Within PBEsol on HSE06 bands with spin–orbit coupling, tetragonal GaAl₃N₄ (gallium aluminum nitride) (I-42m) (-3% biaxial strain in the (100) plane) is found to have an electron mobility averaged over all directions at 300 K of 471.7 cm²/Vs, an electron mobility (strain-plane average, 300 K) of 445.9 cm²/Vs, an out-of-plane component of the electron mobility μn under in-plane strain (300 K) of 523.2 cm²/Vs, a direction-averaged hole drift mobility at 300 K of 45.12 cm²/Vs, a mean mobility of holes parallel to the strained plane at 300 K of 51.99 cm²/Vs and a hole mobility perpendicular to the strained plane at 300 K of 31.39 cm²/Vs. Experimentally, Al0.75Ga0.25N (alloy, P63mc) has an electron mobility of 26 cm²/(V s) (film, doped, 5.6e+18 carriers per cm³, 295 K, Hall mobility, Hall effect).

Within PBEsol on HSE06 bands with spin–orbit coupling, zinc-blende ZnO (-3% uniaxial strain along [111]) is found to have an electron mobility averaged over all directions at 300 K of 302.6 cm²/Vs, a μe along the stress axis at 300 K of 271.4 cm²/Vs and a mean electron mobility transverse to the applied stress at 300 K of 318.2 cm²/Vs. When unstrained ZnO (adamantine, P63mc) is measured, the electron mobility is 200 cm²/(V s) (300 K, Hall mobility).

Within PBEsol on HSE06 bands with spin–orbit coupling, w-InN (+3.6% biaxial strain in the (0001) plane) is found to have an electron mobility averaged over all directions at 300 K of 5221 cm²/Vs, an electron mobility (strain-plane average, 300 K) of 5720 cm²/Vs, an out-of-plane component of the electron mobility μn under in-plane strain (300 K) of 4223 cm²/Vs, a direction-averaged hole drift mobility at 300 K of 86.27 cm²/Vs and a hole mobility perpendicular to the strained plane at 300 K of 160.3 cm²/Vs. Experiment gives InN (wurtzite, P63mc) an electron mobility of 3200 cm²/(V s) (298 K, low doping). Experiment gives unstrained InN (wurtzite, P63mc) a hole mobility of 30 cm²/(V s) (300 K).

Within PBEsol on HSE06 bands with spin–orbit coupling, B1 MgO (+4.5% shear strain between [001] and [110]) is found to have an electron mobility averaged over all directions at 300 K of 291.4 cm²/Vs. As measured, unstrained MgO (rocksalt, Fm-3m) has an electron mobility of 10 cm²/(V s) (300 K, Hall mobility).

wurtzite AlN (P63mc) (+2.4% uniaxial strain along [1-100]) was studied in PBEsol on HSE06 bands with spin–orbit coupling, where its electron mobility averaged over all directions at 300 K equals 777.2 cm²/Vs, its μe along the stress axis at 300 K equals 937.3 cm²/Vs, its mean electron mobility transverse to the applied stress at 300 K equals 697.2 cm²/Vs, its direction-averaged hole drift mobility at 300 K equals 74.78 cm²/Vs, its hole mobility along the stress direction at 300 K equals 35.62 cm²/Vs and its 300 K mobility of holes averaged over directions perpendicular to the stress equals 94.35 cm²/Vs. When unstrained AlN (P63mc) is measured, the electron mobility is 426 cm²/(V s) and the hole mobility is 14 cm²/(V s) (298 K).

Within PBEsol on HSE06 bands with spin–orbit coupling, wurtzite BeSe (remark: doubtful) is found to have an electron mobility averaged over all directions at 300 K of 586.7 cm²/Vs, a 300 K electron mobility parallel to the basal plane of 473.0 cm²/Vs, a μe along c at 300 K of 814.1 cm²/Vs, a direction-averaged hole drift mobility at 300 K of 374.6 cm²/Vs and a basal-plane hole mobility at 300 K of 463.5 cm²/Vs.

rhombohedral InAlN₂ (indium aluminum nitride) (R-3m) was studied in PBEsol on HSE06 bands with spin–orbit coupling, where its electron mobility averaged over all directions at 300 K equals 1098 cm²/Vs, its 300 K electron mobility parallel to the basal plane equals 1029 cm²/Vs, its μe along c at 300 K equals 1234 cm²/Vs, its electron mobility (strain-plane average, 300 K) equals 1029 cm²/Vs, its out-of-plane component of the electron mobility μn under in-plane strain (300 K) equals 1234 cm²/Vs and its direction-averaged hole drift mobility at 300 K equals 74.40 cm²/Vs.

tetragonal MgZnO₂ (magnesium zinc oxide) (P-4m2) (-0.8% biaxial strain in the (100) plane) was studied in PBEsol on HSE06 bands with spin–orbit coupling, where its electron mobility averaged over all directions at 300 K equals 185.5 cm²/Vs, its electron mobility (strain-plane average, 300 K) equals 181.5 cm²/Vs and its out-of-plane component of the electron mobility μn under in-plane strain (300 K) equals 193.6 cm²/Vs.

Within PBEsol on HSE06 bands with spin–orbit coupling, tetragonal Al₂PSb (P-4m2) (-2% uniaxial strain along [100]) (remark: doubtful) is found to have an electron mobility averaged over all directions at 300 K of 726.6 cm²/Vs, a mean electron mobility transverse to the applied stress at 300 K of 804.5 cm²/Vs, a direction-averaged hole drift mobility at 300 K of 527.0 cm²/Vs, a hole mobility along the stress direction at 300 K of 1019 cm²/Vs and a 300 K mobility of holes averaged over directions perpendicular to the stress of 280.9 cm²/Vs.

Within PBEsol on HSE06 bands with spin–orbit coupling, zinc-blende AlP (F-43m) (+2% biaxial strain in the (001) plane) is found to have an electron mobility averaged over all directions at 300 K of 583.5 cm²/Vs, an electron mobility (strain-plane average, 300 K) of 734.1 cm²/Vs, an out-of-plane component of the electron mobility μn under in-plane strain (300 K) of 282.4 cm²/Vs, a direction-averaged hole drift mobility at 300 K of 234.6 cm²/Vs, a mean mobility of holes parallel to the strained plane at 300 K of 197.5 cm²/Vs and a hole mobility perpendicular to the strained plane at 300 K of 308.8 cm²/Vs. Experimentally, unstrained AlP (zincblende, F-43m) has an electron mobility of 80 cm²/(V s) (300 K, high purity).

rhombohedral GaAlN₂ (gallium aluminum nitride) (R-3m) (+0.8% uniaxial strain along [0001]) was studied in PBEsol on HSE06 bands with spin–orbit coupling, where its electron mobility averaged over all directions at 300 K equals 539.2 cm²/Vs, its μe along the stress axis at 300 K equals 601.6 cm²/Vs, its mean electron mobility transverse to the applied stress at 300 K equals 508.1 cm²/Vs, its direction-averaged hole drift mobility at 300 K equals 37.24 cm²/Vs, its hole mobility along the stress direction at 300 K equals 14.75 cm²/Vs and its 300 K mobility of holes averaged over directions perpendicular to the stress equals 48.48 cm²/Vs. Experiment gives Al0.5Ga0.5N (alloy, P63mc) an electron mobility of 33.6 cm²/(V s) (film, doped, 1.4e+18 carriers per cm³, 295 K, Hall mobility, van der Pauw Hall effect). Experiment gives Al0.5Ga0.5N (alloy, wurtzite, P63mc) a hole mobility of 2.7 cm²/(V s) (film, 2.2e+17 carriers per cm³, p-type, Mg-doped, on AlN/sapphire template).

zinc-blende InP (F-43m) was studied in PBEsol on HSE06 bands with spin–orbit coupling, where its electron mobility averaged over all directions at 300 K equals 3701 cm²/Vs and its direction-averaged hole drift mobility at 300 K equals 166.5 cm²/Vs. As measured, it has an electron mobility of 5400 cm²/(V s) (300 K, handbook's upper value for pure samples) and a hole mobility of 200 cm²/(V s) (300 K, handbook's upper value for pure samples).

Within PBEsol on HSE06 bands with spin–orbit coupling, cubic BAs (F-43m) is found to have an electron mobility averaged over all directions at 300 K of 1336 cm²/Vs, an electron mobility (strain-plane average, 300 K) of 1336 cm²/Vs, an out-of-plane component of the electron mobility μn under in-plane strain (300 K) of 1336 cm²/Vs, a direction-averaged hole drift mobility at 300 K of 2152 cm²/Vs, a mean mobility of holes parallel to the strained plane at 300 K of 2152 cm²/Vs and a hole mobility perpendicular to the strained plane at 300 K of 2152 cm²/Vs.

zinc-blende AlSb was studied in PBEsol on HSE06 bands with spin–orbit coupling, where its electron mobility averaged over all directions at 300 K equals 342.7 cm²/Vs and its direction-averaged hole drift mobility at 300 K equals 461.8 cm²/Vs. Experiment gives it an electron mobility of 200 cm²/(V s) (ZnS type) and a hole mobility of 0.04 m²/(V s), or 400 cm²/(V s) (zincblende, 298 K).

Within PBEsol on HSE06 bands with spin–orbit coupling, 2H-SnS₂ (-1% biaxial strain in the (0001) plane) is found to have an electron mobility averaged over all directions at 300 K of 71.13 cm²/Vs, an electron mobility (strain-plane average, 300 K) of 77.39 cm²/Vs, an out-of-plane component of the electron mobility μn under in-plane strain (300 K) of 58.61 cm²/Vs, a direction-averaged hole drift mobility at 300 K of 12.74 cm²/Vs, a mean mobility of holes parallel to the strained plane at 300 K of 7.210 cm²/Vs and a hole mobility perpendicular to the strained plane at 300 K of 23.79 cm²/Vs. Experiment gives unstrained SnS2 (P-3m1) an electron mobility of 50 cm²/(V s) (single crystal).

trigonal BaAlGeH (P3m1) (+1.6% uniaxial strain along [0001]) was studied in PBEsol on HSE06 bands with spin–orbit coupling, where its electron mobility averaged over all directions at 300 K equals 119.0 cm²/Vs, its μe along the stress axis at 300 K equals 42.61 cm²/Vs, its mean electron mobility transverse to the applied stress at 300 K equals 157.3 cm²/Vs, its direction-averaged hole drift mobility at 300 K equals 160.6 cm²/Vs, its hole mobility along the stress direction at 300 K equals 74.18 cm²/Vs and its 300 K mobility of holes averaged over directions perpendicular to the stress equals 203.7 cm²/Vs.

Within PBEsol on HSE06 bands with spin–orbit coupling, orthorhombic SiS₂ (+3.6% uniaxial strain along [100]) is found to have an electron mobility averaged over all directions at 300 K of 68.80 cm²/Vs, a μe along the stress axis at 300 K of 82.77 cm²/Vs, a mean electron mobility transverse to the applied stress at 300 K of 61.82 cm²/Vs, a direction-averaged hole drift mobility at 300 K of 28.88 cm²/Vs, a hole mobility along the stress direction at 300 K of 35.30 cm²/Vs and a 300 K mobility of holes averaged over directions perpendicular to the stress of 25.67 cm²/Vs.

CuAu-ordered GaAlAs₂ (P-4m2) was studied in PBEsol on HSE06 bands with spin–orbit coupling, where its electron mobility averaged over all directions at 300 K equals 1366 cm²/Vs, its 300 K electron mobility parallel to the basal plane equals 1316 cm²/Vs, its μe along c at 300 K equals 1467 cm²/Vs, its μe along the stress axis at 300 K equals 1467 cm²/Vs, its mean electron mobility transverse to the applied stress at 300 K equals 1316 cm²/Vs and its direction-averaged hole drift mobility at 300 K equals 226.4 cm²/Vs.

Within PBEsol on HSE06 bands with spin–orbit coupling, trigonal Zn₂STe (P3m1) (-3% biaxial strain in the (0001) plane) is found to have an electron mobility averaged over all directions at 300 K of 480.8 cm²/Vs, an electron mobility (strain-plane average, 300 K) of 438.1 cm²/Vs, an out-of-plane component of the electron mobility μn under in-plane strain (300 K) of 566.3 cm²/Vs, a direction-averaged hole drift mobility at 300 K of 178.4 cm²/Vs, a mean mobility of holes parallel to the strained plane at 300 K of 252.4 cm²/Vs and a hole mobility perpendicular to the strained plane at 300 K of 30.36 cm²/Vs.

Within PBEsol on HSE06 bands with spin–orbit coupling, trigonal ZnSiN₂ (P3m1) is found to have an electron mobility averaged over all directions at 300 K of 457.2 cm²/Vs, a 300 K electron mobility parallel to the basal plane of 485.2 cm²/Vs, a μe along c at 300 K of 401.0 cm²/Vs, an electron mobility (strain-plane average, 300 K) of 443.1 cm²/Vs, an out-of-plane component of the electron mobility μn under in-plane strain (300 K) of 485.2 cm²/Vs and a direction-averaged hole drift mobility at 300 K of 28.85 cm²/Vs.

Within PBEsol on HSE06 bands with spin–orbit coupling, zinc-blende ZnSe (-1% uniaxial strain along [111]) is found to have an electron mobility averaged over all directions at 300 K of 807.7 cm²/Vs, a μe along the stress axis at 300 K of 795.0 cm²/Vs, a mean electron mobility transverse to the applied stress at 300 K of 814.1 cm²/Vs, a direction-averaged hole drift mobility at 300 K of 90.02 cm²/Vs, a hole mobility along the stress direction at 300 K of 144.9 cm²/Vs and a 300 K mobility of holes averaged over directions perpendicular to the stress of 62.59 cm²/Vs. Experiment gives unstrained ZnSe (F-43m) an electron mobility of 600 cm²/(V s) (295 K). Experiment gives unstrained ZnSe (zincblende, F-43m) a hole mobility of 28 cm²/(V s) (300 K, intrinsic).

Within PBEsol on HSE06 bands with spin–orbit coupling, zinc-blende ZnS (F-43m) (+1.6% biaxial strain in the (001) plane) is found to have an electron mobility averaged over all directions at 300 K of 446.6 cm²/Vs, an electron mobility (strain-plane average, 300 K) of 447.9 cm²/Vs, an out-of-plane component of the electron mobility μn under in-plane strain (300 K) of 444.0 cm²/Vs, a direction-averaged hole drift mobility at 300 K of 62.08 cm²/Vs, a mean mobility of holes parallel to the strained plane at 300 K of 54.56 cm²/Vs and a hole mobility perpendicular to the strained plane at 300 K of 77.12 cm²/Vs. In experiments on unstrained ZnS (cubic, F-43m), the hole mobility is 0.001 m²/(V s) (298 K). In experiments on unstrained ZnS (sphalerite, F-43m), the electron mobility is 180 cm²/(V s) (298 K).

GaBP2 (P3m1) was studied in PBEsol on HSE06 bands with spin–orbit coupling, where its electron mobility averaged over all directions at 300 K equals 472.9 cm²/Vs, its 300 K electron mobility parallel to the basal plane equals 467.1 cm²/Vs, its μe along c at 300 K equals 484.4 cm²/Vs, its direction-averaged hole drift mobility at 300 K equals 633.0 cm²/Vs, its basal-plane hole mobility at 300 K equals 754.9 cm²/Vs and its c-axis hole mobility at 300 K equals 389.4 cm²/Vs.

rhombohedral Al₄C₃ (+2.4% uniaxial strain along [0001]) was studied in PBEsol on HSE06 bands with spin–orbit coupling, where its electron mobility averaged over all directions at 300 K equals 322.2 cm²/Vs, its μe along the stress axis at 300 K equals 252.2 cm²/Vs, its mean electron mobility transverse to the applied stress at 300 K equals 357.2 cm²/Vs, its direction-averaged hole drift mobility at 300 K equals 24.37 cm²/Vs, its hole mobility along the stress direction at 300 K equals 10.08 cm²/Vs and its 300 K mobility of holes averaged over directions perpendicular to the stress equals 31.52 cm²/Vs.

rock-salt BaTe was studied in PBEsol on HSE06 bands with spin–orbit coupling, where its electron mobility averaged over all directions at 300 K equals 55.50 cm²/Vs and its direction-averaged hole drift mobility at 300 K equals 39.42 cm²/Vs.

CO2 (I-42d) was studied in PBEsol on HSE06 bands with spin–orbit coupling, where its electron mobility averaged over all directions at 300 K equals 227.8 cm²/Vs, its 300 K electron mobility parallel to the basal plane equals 148.0 cm²/Vs and its μe along c at 300 K equals 387.2 cm²/Vs.

zinc-blende GaP (F-43m) (-1.6% biaxial strain in the (001) plane) was studied in PBEsol on HSE06 bands with spin–orbit coupling, where its electron mobility averaged over all directions at 300 K equals 367.7 cm²/Vs, its electron mobility (strain-plane average, 300 K) equals 299.5 cm²/Vs, its out-of-plane component of the electron mobility μn under in-plane strain (300 K) equals 504.0 cm²/Vs, its direction-averaged hole drift mobility at 300 K equals 400.4 cm²/Vs, its mean mobility of holes parallel to the strained plane at 300 K equals 413.6 cm²/Vs and its hole mobility perpendicular to the strained plane at 300 K equals 374.0 cm²/Vs. Experiment gives GaP (zincblende, F-43m) an electron mobility of 160 cm²/(V s) (300 K, donor density about 1e17 cm-3). Experiment gives unstrained GaP (F-43m) a hole mobility of 150 cm²/(V s) (298 K).

Within PBEsol on HSE06 bands with spin–orbit coupling, B1 MgSe (+1.5% uniaxial strain along [110]) is found to have an electron mobility averaged over all directions at 300 K of 140.0 cm²/Vs, a μe along the stress axis at 300 K of 160.6 cm²/Vs, a mean electron mobility transverse to the applied stress at 300 K of 129.7 cm²/Vs, a direction-averaged hole drift mobility at 300 K of 34.35 cm²/Vs, a hole mobility along the stress direction at 300 K of 11.98 cm²/Vs and a 300 K mobility of holes averaged over directions perpendicular to the stress of 45.53 cm²/Vs.

Within PBEsol on HSE06 bands with spin–orbit coupling, tetragonal Sc₂GaN₃ (scandium gallium nitride) (I4/mmm) is found to have an electron mobility averaged over all directions at 300 K of 235.0 cm²/Vs, a 300 K electron mobility parallel to the basal plane of 342.4 cm²/Vs, a μe along c at 300 K of 20.01 cm²/Vs and a c-axis hole mobility at 300 K of 96.09 cm²/Vs.

Within PBEsol on HSE06 bands with spin–orbit coupling, trigonal HfSiC₂ (P3m1) is found to have an electron mobility averaged over all directions at 300 K of 571.4 cm²/Vs, a 300 K electron mobility parallel to the basal plane of 791.9 cm²/Vs, a μe along c at 300 K of 130.3 cm²/Vs, an electron mobility (strain-plane average, 300 K) of 791.9 cm²/Vs, an out-of-plane component of the electron mobility μn under in-plane strain (300 K) of 130.3 cm²/Vs and a direction-averaged hole drift mobility at 300 K of 28.87 cm²/Vs.

2H-SiC (P63mc) (+1.6% biaxial strain in the (11-20) plane) was studied in PBEsol on HSE06 bands with spin–orbit coupling, where its electron mobility averaged over all directions at 300 K equals 1554 cm²/Vs, its electron mobility (strain-plane average, 300 K) equals 1708 cm²/Vs, its out-of-plane component of the electron mobility μn under in-plane strain (300 K) equals 1248 cm²/Vs, its direction-averaged hole drift mobility at 300 K equals 321.8 cm²/Vs, its mean mobility of holes parallel to the strained plane at 300 K equals 139.8 cm²/Vs and its hole mobility perpendicular to the strained plane at 300 K equals 685.8 cm²/Vs. When unstrained SiC (4-layer polytype, P63mc) is measured, the electron mobility is 900 cm²/(V s) (300 K, handbook's upper value for pure samples). When unstrained SiC (phase not stated) is measured, the hole mobility is 40 cm²/(V s) (300 K, drift mobility, purest material).

zinc-blende CdTe (F-43m) (+1.2% biaxial strain in the (001) plane) was studied in PBEsol on HSE06 bands with spin–orbit coupling, where its electron mobility averaged over all directions at 300 K equals 1292 cm²/Vs, its electron mobility (strain-plane average, 300 K) equals 1288 cm²/Vs, its out-of-plane component of the electron mobility μn under in-plane strain (300 K) equals 1300 cm²/Vs, its direction-averaged hole drift mobility at 300 K equals 117.0 cm²/Vs, its mean mobility of holes parallel to the strained plane at 300 K equals 103.7 cm²/Vs and its hole mobility perpendicular to the strained plane at 300 K equals 143.8 cm²/Vs. Experiment gives unstrained CdTe (F-43m) a hole mobility of 100 cm²/(V s) (maximum value). Experiment gives unstrained CdTe (zincblende, F-43m) an electron mobility of 1000 cm²/(V s) (300 K).